Calculations on ordered Ba0.75Sr0.25S in Pm-3m, no. 221 with GGA-PBE yield a ρ_calc of 4.029 g/cm3, an avg. NN distance rNN of 3.186 Å, an a-axis length of 6.372 Å, a mean interatomic distance between strontium and its 6 nearest neighbouring atoms of 3.186 Å and a mean interatomic distance between barium and its 6 nearest neighbouring atoms of 3.186 Å.
With GGA-PBEsol, we obtain for ordered Sn0.75Ge0.25O2 in Immm, no. 71 a ρ_calc of 6.728 g/cm3, an avg. NN distance rNN of 1.969 Å, an a-axis length of 6.257 Å, a lattice parameter b of 6.617 Å, a c-axis lattice parameter of 6.638 Å and a mean interatomic distance between tin and its 6 nearest neighbouring atoms of 2.056 Å.
Calculations on Hf3Ti2SiC6 in P31m with LDA yield a ρ_calc of 7.929 g/cm3, an avg. NN distance rNN of 2.034 Å, an a-axis length of 6.279 Å, a c-axis lattice parameter of 4.486 Å, a mean interatomic distance between silicon and its 4 nearest neighbouring atoms of 1.968 Å and a mean interatomic distance between titanium and its 4 nearest neighbouring atoms of 2.136 Å.
Calculations on ordered Zn0.25Cd0.75Te in P-43m, no. 215 with GGA-PBE yield a ρ_calc of 5.554 g/cm3, an avg. NN distance rNN of 2.753 Å, an a-axis length of 6.487 Å, a mean interatomic distance between cadmium and its 4 nearest neighbouring atoms of 2.849 Å and a mean interatomic distance between zinc and its 4 nearest neighbouring atoms of 2.695 Å.
Calculations on perovskite ZrCaS3 in Pnma, no. 62 with GGA-PBE yield a ρ_calc of 3.369 g/cm3, an avg. NN distance rNN of 2.610 Å, an a-axis length of 7.070 Å, a lattice parameter b of 9.645 Å, a c-axis lattice parameter of 6.577 Å and a mean interatomic distance between sulfur and its 3 nearest neighbouring atoms of 2.659 Å.
With GGA-PBE, we obtain for ordered SrHf0.5Zr0.5O3 in I4/m, no. 87 a ρ_calc of 6.391 g/cm3, an avg. NN distance rNN of 2.197 Å, an a-axis length of 5.797 Å, a c-axis lattice parameter of 8.364 Å, a mean interatomic distance between zirconium and its 6 nearest neighbouring atoms of 2.105 Å and a mean interatomic distance between hafnium and its 6 nearest neighbouring atoms of 2.086 Å.
With GGA-PBEsol, we obtain for ordered PbHf0.5Ti0.5O3 in I4/m, no. 87 a ρ_calc of 9.503 g/cm3, an avg. NN distance rNN of 2.109 Å, an a-axis length of 5.642 Å, a c-axis lattice parameter of 8.088 Å and a mean interatomic distance between lead and its 12 nearest neighbouring atoms of 2.840 Å.
With GGA-PBE, we obtain for ordered Al0.75In1.25O3 in P1, no. 1 a ρ_calc of 6.454 g/cm3, an avg. NN distance rNN of 1.978 Å, an a-axis length of 5.225 Å, a lattice parameter b of 5.386 Å, a c-axis lattice parameter of 7.747 Å and a mean interatomic distance between indium and its 6 nearest neighbouring atoms of 2.243 Å.
Calculations on zinc indium aluminum oxide (ZnInAlO4) in Imma, no. 74 with r²SCAN yield a ρ_calc of 5.797 g/cm3, an avg. NN distance rNN of 1.971 Å, an a-axis length of 5.907 Å, a lattice parameter b of 6.127 Å, a c-axis lattice parameter of 8.585 Å and a mean interatomic distance between zinc and its 4 nearest neighbouring atoms of 2.015 Å.
With r²SCAN+D3(BJ), we obtain for Hf2ZrSTe5 in Cm a ρ_calc of 6.936 g/cm3, an avg. NN distance rNN of 2.756 Å, an a-axis length of 20.35 Å, a lattice parameter b of 3.923 Å, a c-axis lattice parameter of 6.707 Å and a conventional unit cell angle β of 90.75 deg.
With GGA-PBEsol, we obtain for Ag3AsS4 in Pmn2_1, no. 31 a ρ_calc of 5.029 g/cm3, an avg. NN distance rNN of 2.313 Å, an a-axis length of 7.740 Å, a lattice parameter b of 6.871 Å, a c-axis lattice parameter of 6.541 Å and a mean interatomic distance between arsenic and its 4 nearest neighbouring atoms of 2.218 Å. In the lab, it shows a = 7.801, b = 6.973, c = 6.567 Å (diffraction, on the paper's own axes).
With GGA-PBE, we obtain for ordered In0.5Al0.5P0.5Sb0.125As0.375 in R3m, no. 160 a ρ_calc of 4.186 g/cm3, an avg. NN distance rNN of 2.465 Å, an a-axis length of 8.361 Å, a c-axis lattice parameter of 20.40 Å, a mean interatomic distance between arsenic and its 4 nearest neighbouring atoms of 2.565 Å and a mean interatomic distance between antimony and its 4 nearest neighbouring atoms of 2.674 Å.